DFT-r2SCAN gives wurtzite AlSb [P63mc] (+1.6% biaxial strain in the (0001) plane) a computed band gap of 1.14 eV. In experiments on unstrained AlSb (phase not stated), the band gap is 1.6 eV (indirect, conduction minimum at X).
AM05 predicts that In₂AlP₂As [P3m1] (remark: doubtful: it includes the strain energy of another functional's geometry) has an energy of formation of -0.28 eV per atom.
DFT-PBE gives TiTa₂NbC₄ [Cmmm] ((001) plane strained biaxially by +1.6%, remaining dimensions unchanged) a density of states within about 0.2 eV of the Fermi level of 0.327 states/eV per atom, an energy relative to the unstrained cell of 12.24 meV/atom and a mean in-plane stress, positive in tension of 10.87 GPa.
optB88-vdW predicts that a sheet of ZrWS2Se2 has a computed band gap of 0.00 eV.
r2SCAN+rVV10 gives Be3ZnO4 [I-42m] a bulk modulus of 205 GPa.
DFT (LDA) predicts that cubic perovskite GeTiO₃ (remark: doubtful) has a mean electron mass of 0.27 electron masses.
RPBE gives PtCu₃Al₈ [C222] ((100) plane strained biaxially by -3%, remaining dimensions unchanged) a density of states within about 0.4 eV of the Fermi level of 0.378 states/eV per atom.
DFT-PBEsol gives wurtzite boron monoarsenide [P6₃mc] (remark: without LO-TO splitting) a top optical phonon of 701 cm⁻¹. When BAs (zinc blende, F-43m) is measured, the highest zone-centre phonon is 698 cm⁻¹ (single crystal, 294 K, Raman spectroscopy).
DFT-PBE gives V2O5 [Cmmm] a density of 3.702 g/cm³, a mean distance to the nearest neighbour of 1.820 Å, a lattice constant a of 3.639 Å, a lattice constant b of 12.31 Å, a lattice constant c of 3.642 Å and a mean distance from the V site to its 6 nearest neighbours of 1.886 Å. In experiments on V2O5 (Pmmn), the density is 3.357 g/cm³.
PBE+U predicts that Eu₄RuRh₆Si₆ [Im3̄m] has a computed gap between filled and empty bands at the mesh's k-points, which can be wider than the band gap (0 if under 0.1 eV) of 0.00 eV.
PBE0@PBE predicts that WMoS₄ [P6̄m2] (ε_biax = +0.5% in the (0001) plane) has a computed band gap of 1.95 eV. As measured, unstrained WMoS4 (alloy, P63/mmc) has a band gap of 1.4 eV (photoluminescence at ambient conditions).
DFT-HSE06 gives SrCaSn₂O₆ [P4/mmm] a computed smallest direct gap of 4.272 eV.
DFT-PBEsol predicts that stannite copper zinc tin selenide (under an applied pressure of 6 GPa) has a lowest optical phonon at the zone centre (negative if imaginary) of 41.38 cm⁻¹.
DFT-PBEsol predicts that YAlN₂ [P4/mmm] has a volume of 11.9 Å³ per atom.
DFT (LDA) predicts that Mg₅ZnSe₆ [R3] has a hole mass (harmonic mean over directions) of 0.468 m_e.
DFT-PBE gives SnSi5C4Ge2 [P3m1] (+3% biaxial strain in the (10-10) plane, other dimensions held) a density of states within about 0.4 eV of the Fermi level of 0.186 states/eV per atom and a mean in-plane stress, positive in tension of 8.107 GPa.
BLYP gives W2SO9 [Cmmm] a volume of 14.1 Å³ per atom.
DFT-PBEsol gives HfZrTi₂O₈ [Pmm2] a lattice constant a of 3.456 Å, a lattice constant b of 3.496 Å, a lattice constant c of 10.27 Å, a density of 6.602 g/cm³, a mean distance to the nearest neighbour of 1.979 Å and a shortest distance from Hf to its first shell of neighbours of 2.011 Å.
DFT-HSE06 predicts that cristobalite-like germanium(IV) selenide [I4̄2d] (-2.4% axial strain along [100] at fixed cross-section) (remark: doubtful: it includes the strain energy of another functional's geometry) has an energy relative to the unstrained cell of 7.731 meV/atom.
PET-OMat-S (machine-learned potential) predicts that NiCuAl₂ [P4mm] has a volume of 13.0 Å³ per atom.
DFT-PBEsol predicts that InAlSb₂ [P4̄m2] (ε_biax = -1.5% in the (001) plane) has a strain normal to the (001) plane of 1.595 %.
DFT-PBEsol gives Ga₅Al₃N₈ [Cm] (+1.5% axial strain along [001] at fixed cross-section) a mean distance to the nearest neighbour of 1.923 Å, a shortest distance from N to its first shell of neighbours of 1.905 Å and a longest distance from N to its first shell of neighbours of 1.973 Å.
DFT (LDA) predicts that WMo3S8 [Pmm2] has a hole mass (harmonic mean over directions) of 0.735 m_e.
DFT (LDA) predicts that manganese dichloride (MnCl₂) [C2/m] (ε_biax = -3% in the (001) plane) has a net moment of 0.00 μB per atom.
PET-OMAD-S (machine-learned potential) predicts that HfWS₅ [I4mm] has a volume of 33.9 Å³ per atom.
MACE-MPA-0 (machine-learned potential) gives L12 AuCu₃ a volume of 13.6 Å³ per atom. As measured, it has a volume of 13.08 Å³/atom (diffraction).
WC predicts that aluminium niobate (AlNbO₄) [P4̄m2] has a computed smallest direct gap of 2.178 eV.
DFT-PBE gives PtCo₂NiSi₄ [Pm] a density of 7.857 g/cm³, a mean distance to the nearest neighbour of 2.302 Å, a lattice constant a of 5.213 Å, a lattice constant b of 3.360 Å, a lattice constant c of 5.840 Å and a β of the conventional cell of 90.57 °.
DFT-PBE gives Mg₁₄ZnSn [Amm2] a density of states within about 0.4 eV of the Fermi level of 0.394 states/eV per atom.
DFT-HSE06 gives Ga₃As₂P [P3m1] a computed smallest direct gap of 1.772 eV.
DFT-PBEsol gives InAlN2 [P3m1] (remark: doubtful) a static permittivity of 10.8.
WC predicts that Na2PdI6 [Fm-3m] (remark: without LO-TO splitting) has a top optical phonon of 210 cm⁻¹.